{"compound": "PtAlGa", "space_group": "F-43m", "method": "DFT-PBEsol", "atomic volume [Å³/atom]": 17.1}
{"compound": "KPb2", "space_group": "Fd-3m", "method": "vdW-DF-cx", "remark": "doubtful: the k-mesh, or the interpolation on it, may be too coarse", "atomic volume [Å³/atom]": 34.7, "observed": "KPb2 (P63/mmc): volume = 34.44 Å³/atom (diffraction)"}
{"compound": "BiSb3Te6", "space_group": "Pm", "method": "DFT (LDA)", "atomic volume [Å³/atom]": 31.8}
{"compound": "AlIn3", "space_group": "Pm-3m", "method": "DFT-PBE", "atomic volume [Å³/atom]": 25.1}
{"compound": "InGa2N3", "space_group": "Imm2", "method": "MACE-MPA-0 (machine-learned potential)", "atomic volume [Å³/atom]": 13.0}
{"compound": "Ru", "space_group": "Fm-3m", "method": "DFT-PBE", "atomic volume [Å³/atom]": 13.8, "observed": "Ru (P63/mmc): volume = 13.57 Å³/atom (diffraction)"}
{"compound": "LaSn2", "space_group": "Cmmm", "method": "DFT-PBEsol", "atomic volume [Å³/atom]": 27.8}
{"compound": "CSi11", "space_group": "C2", "method": "DFT (LDA)", "remark": "doubtful: it relaxed to a cell whose proportions differ from the given one's by over 8%", "atomic volume [Å³/atom]": 17.8}
{"compound": "Nb2AlN3", "space_group": "C2/m", "method": "PET-OMat-S (machine-learned potential)", "atomic volume [Å³/atom]": 10.2}
{"compound": "ZnTe", "space_group": "F-43m", "method": "bond-order (force field)", "atomic volume [Å³/atom]": 27.4, "observed": "volume = 28.22 Å³/atom (diffraction)"}
{"compound": "K4PbI6", "space_group": "Pbam", "method": "DFT-PBE", "atomic volume [Å³/atom]": 44.1}
{"compound": "ZnGaAlO4", "space_group": "Imma", "method": "DFT (LDA)", "atomic volume [Å³/atom]": 9.7}
{"compound": "Na3LiAgCl3Br2", "space_group": "Imm2", "method": "PET-OMat-S (machine-learned potential)", "atomic volume [Å³/atom]": 23.3}
{"compound": "δ-HfN", "method": "SevenNet-0 (machine-learned potential)", "atomic volume [Å³/atom]": 11.7, "observed": "volume = 11.53 Å³/atom (diffraction)"}
{"compound": "InGaNAs", "space_group": "R3m", "method": "DFT-PBE", "atomic volume [Å³/atom]": 19.6}
{"compound": "PdAuSn8", "space_group": "C222", "method": "PET-OMat-S (machine-learned potential)", "atomic volume [Å³/atom]": 25.7}
{"compound": "Ga4TeSe2S", "space_group": "Cm", "method": "DFT (LDA)", "atomic volume [Å³/atom]": 24.1}
{"compound": "Pb2SeS", "space_group": "P4/mmm", "method": "TPSS", "atomic volume [Å³/atom]": 28.1}
{"compound": "Ti2SiGe", "space_group": "P-6m2", "method": "DFT-PBEsol", "atomic volume [Å³/atom]": 16.9}
{"compound": "Mg2CdZn3O6", "space_group": "P31m", "method": "PET-OMat-S (machine-learned potential)", "atomic volume [Å³/atom]": 13.0}
{"compound": "Z phase (NbCrN)", "method": "vdW-DF-cx", "atomic volume [Å³/atom]": 11.0, "observed": "volume = 11.36 Å³/atom (diffraction)"}
{"compound": "wurtzite CdTe", "space_group": "P63mc", "method": "PET-MAD-S 1.6 (machine-learned potential)", "atomic volume [Å³/atom]": 35.2, "observed": "CdTe (F-43m): volume = 34.01 Å³/atom (diffraction)"}
{"compound": "Sr3CaHg2Sn2", "space_group": "P-4m2", "method": "PET-MAD-S 1.6 (machine-learned potential)", "atomic volume [Å³/atom]": 31.0}
{"compound": "Ta2Nb2C3", "space_group": "Cm", "method": "DFT (r2SCAN)", "atomic volume [Å³/atom]": 12.4}